Calculated properties

(110)-oriented InLi surface in Pm$\bar{3}$m, #221, slab thickness = 18.9 Å by LDA -> density of states within about 0.2 eV of the Fermi energy 0.341 states/eV per atom
Nd2AlGaO6 in R-3 by PBEsol -> maximum site-projected spin moment 2.831 Bohr magnetons, energy relative to the composition-weighted average of NdAlO$_{3}$ and NdGaO$_{3}$ in their R$\bar{3}$c forms 4.657 meV per atom
PtHfSSe$_{3}$ in Pm, #6, nanosheet, 2 monolayers by HSE06 (remark: doubtful) -> E$_{vac}$ − E$_{VBM}$ 5.62 eV
LiTi2S4 in Fd-3m, neutral S-on-Li antisite, 28-atom cell by PBEsol (remark: doubtful) -> density of states within about 0.4 eV of the Fermi energy 0.469 states/eV per atom
LiBr in P6$_{3}$/mmc, #194, $\mathrm{Li_{i}}^{0}$ defect, 48 atoms/cell by PBEsol -> calculated largest gap near E$_{F}$ 4.664 eV, calculated energy of the lowest unoccupied state relative to the highest occupied state 0.000 eV; vs measured: undoped LiBr (Fm-3m): band gap = 7.6 eV
ordered In$_{0.5}$Al$_{0.5}$P$_{0.5}$As$_{0.5}$ in Pmm2, #25, $\mathrm{Ge_{Al}}$ defect (site 1 of 3), 1 of 6 replaced by PBEsol -> a 4.119 Å, length of lattice vector b 4.098 Å, cell length c 17.14 Å, average distance from the impurity site to the 4 nearest atoms 2.423 Å, relative change in volume per atom 0.370 %
ordered Mg$_{0.5}$Hg$_{0.5}$Se in P3m1, #156, $\mathrm{Sb_{Se}}$ defect (next to 1 Hg and 3 Mg), dopant: Sb, 12.5% by PBEsol (remark: doubtful) -> net spin magnetisation per cell 0.426 Bohr magnetons, maximum site-projected spin moment 0.104 Bohr magnetons
ordered YSc$_{1.5}$In$_{1.5}$N$_{4}$ in Pmm2, #25 by PET-OMat-S (machine-learned potential) -> modulus of rigidity (Hill average) 102.1 GPa, E$_{VRH}$ 254.2 GPa, ν$_{H}$ 0.245, polycrystalline P-wave velocity 6.994 km/s, aggregate shear-wave velocity V$_{S}$ 4.065 km/s, Debye characteristic temperature from elastic data 572.3 K
(110)-oriented Al$_{2}$RhOs surface in Fm$\bar{3}$m, #225, slab thickness = 16.9 Å by PBEsol -> average distance from each atom to its closest neighbor 2.562 Å, slab thickness d between the centres of the outermost atoms 14.81 Å, minimum nearest-neighbour distance 2.532 Å
SnZrSe$_{3}$S, nanosheet by PBEsol -> E$_{f}$ -0.81 eV atom⁻¹
(001)-oriented CoSbS surface in P2$_{1}$3, #198, slab thickness = 5.8 Å by PBE -> E$_{surf}$ 0.70 J/m^2
(11$\bar{2}$0)-oriented WC-type NbN surface in P$\bar{6}$m2, #187, slab thickness = 11.8 Å by PBE -> E$_{surf}$ 2.84 J/m^2
Al$_{5}$Mg in C2/m, #12 by PBE -> volume 17.4 A^3/atom
(110)-oriented B2 RhFe surface, slab thickness = 8.4 Å by PBEsol -> E$_{surf}$ 2.21 J/m^2
ordered In$_{0.5}$Ga$_{0.5}$Bi, (001) surface slab, ≈15 Å thick, Bi → P substitution at the outermost Bi sites by LDA -> work function φ 5.43 eV
(010)-oriented NiFeB$_{2}$ surface in P2$_{1}$/m, #11, slab thickness = 9.0 Å by PBE -> work function φ 5.27 eV
VO$_{2}$(B) in C2/m, #12, (001) face, slab thickness = 18.5 Å by MACE-MPA-0 (machine-learned potential) -> E$_{surf}$ 0.54 J/m^2
(010)-oriented ordered In$_{0.5}$Al$_{0.5}$Bi surface in Amm2, #38, slab thickness = 12.1 Å by PBEsol (remark: doubtful) -> density of states within about 0.2 eV of the Fermi energy 0.606 states/eV per atom
VTi$_{2}$HfO$_{8}$ in Pm, #6, $\mathrm{v_{O}}^{0}$ defect (site 6 of 8), 24 atoms/cell by r2SCAN -> calculated largest gap near E$_{F}$ 2.435 eV, calculated energy of the lowest unoccupied state relative to the highest occupied state 0.640 eV
ZrHf3O8 in P2/m, neutral O vacancy (site 2 of 4), 24-atom cell, from the pure elements by SevenNet-l3i5 (machine-learned potential) -> E$_{form}$ 6.96 eV
Mg2PCl in P3m1, (11-20) surface, 7.9 Å film by PBEsol -> CBM depth below vacuum 3.55 eV
VCoSi in Pnma, (010) surface, 7.1 Å film by LDA -> density of states within about 0.2 eV of the Fermi energy 1.360 states/eV per atom
MoSi in P213, (001) surface, 7.3 Å film by PBE -> E$_{surf}$ 2.18 J/m^2
BiSbSTe2 in R3m, sheet, 3 layers by MACE-MPA-0+D3(BJ) (machine-learned potential) -> cleavage energy E$_{cl}$ 0.41 J/m^2